* Hf1 In3 N4 (space group Pm-3m): DFT-PBEsol average DOS within approximately ±0.2 eV of the Fermi level 0.265 states/eV per atom, Voigt–Reuss–Hill shear modulus 70.76 GPa, E_VRH 188.4 GPa, elastic tensor component C11 311.8 GPa, elastic tensor component C12 122.8 GPa, elastic tensor component C44 58.21 GPa
* Y2LuScO6 (space group P-6m2): DFT (LDA) direction-averaged hole mass mh (harmonic mean) 1.090 m₀
* Ni9 Sb1 Sn2 (space group I4/mmm), +1.5% uniaxial strain along [100]: SevenNet-l3i5 (machine-learned potential) volume 13.0 Å³ per atom
* Nb1 Te2, 2D sheet, -1.2% biaxial strain in its plane: rSCAN vacuum work function 5.17 eV
* Ge1 S1 Se1 Sn1 (space group Pm): DFT (LDA) volume 22.7 Å³ per atom
* Al2 Ga1 In1 Se6 (space group R3): MACE-MPA-0+D3(BJ) (machine-learned potential) elastic tensor component C44 17.28 GPa, Voigt-Reuss-Hill Poisson ratio ν_VRH 0.359, polycrystalline longitudinal elastic wave velocity vl 4.322 km s⁻¹, polycrystalline transverse sound velocity 2.025 km s⁻¹, Debye characteristic temperature from elastic data 243.2 K
* Ag1 I1 (space group F-43m): DFT-PBE average high-frequency dielectric constant 5.115, direction-averaged n(0) 2.262, birefringence Δn (ne − no) 0.000; vs measured: electronic permittivity = 4.9 (zincblende), refractive index = 2.22 (sphalerite, at 589 nm); Ag1 I1 (iodyrite, P63mc): size of the birefringence = 0.01 (single crystal, at 589 nm)
* Lu1 O6 Sc2 Y1 (space group P4/mmm), on the lattice of LuYAl2O6: hybrid DFT (HSE06) calculated minimum direct band gap 3.965 eV
* I2 K2 Na2 O1 (space group I4/mmm), at 4 GPa: DFT-PBEsol cell length a 4.918 angstrom, length of lattice vector c 15.03 angstrom, volumetric mass density 3.599 g cm⁻³, average nearest-neighbor distance 2.482 angstrom, shortest I nearest-neighbour distance 2.935 angstrom, maximum distance from I to its first-shell neighbors 2.935 angstrom
* LaCuSTe (space group P21/c), -0.75% biaxial strain in the (010) plane: PBE+D3 direction-averaged hole mass mh (harmonic mean) 0.281 m₀, energy relative to the unstrained structure 0.887 meV per atom, average in-plane stress (tensile positive) -0.887 GPa
* mitrofanovite Pt3Te4, +1% biaxial strain in the (0001) plane: PBE+D3(BJ) cell length a 4.042 angstrom, length of lattice vector c 34.41 angstrom, volumetric mass density 11.21 g cm⁻³, average nearest-neighbor distance 2.657 angstrom, shortest Pt nearest-neighbour distance 2.624 angstrom, maximum distance from Pt to its first-shell neighbors 2.735 angstrom; vs measured: unstrained Pt3Te4 (R-3m): a = 3.987, c = 35.361 Å (powder X-ray diffraction)
* Bi1 O8 Sm1 V2 (space group I-4m2): PBE+U volume 14.7 Å³ per atom
* Fe1 Ni1 Pt2 (space group P4/mmm), +2% uniaxial strain along [001]: MS2 magnetization M 1.24 Bohr magnetons per atom
* hcp Cu (space group P63/mmc), +2.4% biaxial strain in the (11-20) plane: DFT-PBEsol calculated electronic band gap 0.00 eV; vs measured: unstrained Cu (Fm-3m): band gap = 0 eV (a metal, no gap)
* SrCaRu2O6 (space group I-42m): DFT (r2SCAN) magnetization M 0.40 Bohr magnetons per atom
* FeCoNi2 (space group Pmmm), -1% biaxial strain in the (001) plane: DFT-PBEsol average DOS within approximately ±0.2 eV of the Fermi level 0.862 states/eV per atom, avg. Fermi velocity vF 2.809 10⁵ m/s, spin polarization near the Fermi level -64.42 %, largest single-site spin moment (m_max) 2.598 Bohr magnetons, energy relative to the unstrained structure 3.507 meV per atom, average in-plane stress (tensile positive) -5.061 GPa